First-principles data

MoZnN₂ (space group P6₃/mmc), biaxial ε_∥ = +1.5%, (101̄0) plane
functional: DFT (PBEsol)
mean atomic volume: 9.8 Å³ per atom

W₂Nb₃ (space group I4/mmm)
functional: hybrid DFT (HSE06)
mean atomic volume: 16.9 Å³ per atom

Ir₂MoTa (space group I4̄m2)
functional: DFT (r2SCAN)
mean atomic volume: 15.4 Å³ per atom

Nb₃TaBC₃ (space group Cm)
functional: PET-OMat-S (machine-learned potential)
mean atomic volume: 11.1 Å³ per atom

Al₃Au₄Ti (space group P4/mmm)
functional: N12
mean atomic volume: 16.2 Å³ per atom

ScSb₃Se₄S₂ (space group Pm)
functional: rVV10
mean atomic volume: 26.6 Å³ per atom

Zn₂HgS₃ (space group P6₃mc)
functional: DFT-LDA
mean atomic volume: 20.5 Å³ per atom

Sb5AlN3P3 (space group P3m1)
functional: hybrid DFT (HSE06)
mean atomic volume: 25.6 Å³ per atom

In₃HfN₄ (space group Pm3̄m)
functional: SCAN+rVV10
mean atomic volume: 12.6 Å³ per atom

Heusler ScCu2In (space group Fm-3m), -1% biaxial strain in the (001) plane
functional: CHGNet 0.3.0 (machine-learned potential)
mean atomic volume: 16.3 Å³ per atom
measured: unstrained ScCu2In (Fm-3m): volume 16.09 Å³/atom (diffraction)

RhAlW₂ (space group Pmm2)
functional: DFT-LDA
mean atomic volume: 14.5 Å³ per atom

Ga₃AlCu₂O₈ (space group R3̄m)
functional: DFT (r2SCAN)
remark: doubtful: the cells may differ in a second way, such as a distortion that only some of them made, so their differences needn't come from the stated change
mean atomic volume: 10.1 Å³ per atom

V₈WMn₃ (space group P4̄m2)
functional: DFT (PBEsol)
mean atomic volume: 13.0 Å³ per atom

Ta2V2WRu (space group P4mm)
functional: PET-OMat-S (machine-learned potential)
mean atomic volume: 15.5 Å³ per atom

Al₇InN₅As₃ (space group Pm)
functional: HSEsol
mean atomic volume: 14.6 Å³ per atom

Sn4PbGeSi2 (space group Cm)
functional: hybrid DFT (HSE06)
mean atomic volume: 29.8 Å³ per atom

Pb₃Sn₂Se₂Te₃ (space group R3m), under uniaxial strain of -0.8% in the [11̄00] direction
functional: MACE-MPA-0 (machine-learned potential)
mean atomic volume: 32.2 Å³ per atom

C3BrN (space group P21/m), at 1 GPa
functional: SCAN+rVV10
mean atomic volume: 16.7 Å³ per atom

Ru₆Nb₄YLa (space group I4/mmm)
functional: MACE-MPA-0 (machine-learned potential)
mean atomic volume: 17.9 Å³ per atom

Mo₄Ta (space group I4/m), biaxial ε_∥ = +2.4%, (001) plane
functional: CHGNet 0.3.0 (machine-learned potential)
mean atomic volume: 16.5 Å³ per atom

GaAl4P2As3 (space group I-4m2)
functional: DFT (r2SCAN)
mean atomic volume: 21.9 Å³ per atom

Ni₂SmP₂ (space group Fmmm)
functional: hybrid DFT (HSE06)
mean atomic volume: 14.2 Å³ per atom

NbRh2Pd (space group P4/mmm)
functional: PET-OMAD-S (machine-learned potential)
mean atomic volume: 14.4 Å³ per atom

Nb₃Ta₃As₃Sb₂P (space group C2)
functional: DFT (PBEsol)
mean atomic volume: 18.0 Å³ per atom

CaZrN2 (space group R-3m), at 1.5 GPa
functional: PET-OMat-S (machine-learned potential)
mean atomic volume: 13.3 Å³ per atom

AlSb (space group F4̄3m)
functional: DFT (r2SCAN)
mean atomic volume: 29.5 Å³ per atom
measured: volume 28.86 Å³/atom (diffraction)

AgLiO (space group F4̄3m)
functional: MACE-MPA-0 (machine-learned potential)
mean atomic volume: 13.5 Å³ per atom

Hf₂OSe (space group R3m)
functional: hybrid DFT (HSE06)
mean atomic volume: 15.3 Å³ per atom

BaS₂ (space group Immm)
functional: hybrid DFT (HSE06)
mean atomic volume: 30.5 Å³ per atom
measured: BaS2 (C2/c): volume 29.04 Å³/atom (diffraction)

Zn₂CuNb (space group P4/mmm)
functional: r²SCAN-L
mean atomic volume: 14.4 Å³ per atom

HgSb₂S₂Cl₂ (space group C2/m)
functional: DFT (r2SCAN)
mean atomic volume: 28.6 Å³ per atom

InCuSiS₄ (space group I4̄)
functional: MACE-MPA-0 (machine-learned potential)
mean atomic volume: 22.3 Å³ per atom